compound	symmetry	case	lab value	method	remark	result
ZrSe2	Fm-3m	-	-	GFN1-xTB (tight binding)	-	average volume per atom 23.2 A^3/atom
SrCaPd4As4	#12	-	-	DFT (PBE)	-	formation energy from the elements -0.76 eV per atom
Al3InP4	#215	+0.5% biaxial strain in the (001) plane	-	GFN1-xTB (tight binding)	without LO-TO splitting	highest Γ-point phonon frequency 358 1/cm
Mg4SnSe4Te	#160	-	-	DFT (PBE)	-	conduction-band effective mass 0.26 m_e
NiCuAl2	R3m	-	-	EAM (force field)	doubtful: it relaxed to a cell whose proportions differ from the given one's by over 8%	modulus of rigidity (Hill average) 29.86 GPa; isotropic Young's modulus in the Voigt–Reuss–Hill (VRH) scheme 79.77 GPa; C11 120.4 GPa; C12 57.92 GPa; C13 56.14 GPa; C33 150.0 GPa
CuAu-ordered AlInAs2	P-4m2	-1.2% biaxial strain in the (001) plane	-	DFT (PBEsol)	-	perpendicular strain ε_⊥ along the (001) normal 1.299 %
YBiAl2O6	#155	-	-	DFT (PBE)	-	formation energy from the elements -2.68 eV per atom
ScSbNi2O6	R3	-	a = 5.163, c = 14.008 Å (powder, 20 K, synchrotron X-ray diffraction)	PBE+U	-	a-axis length 5.225 angstrom; c 14.19 angstrom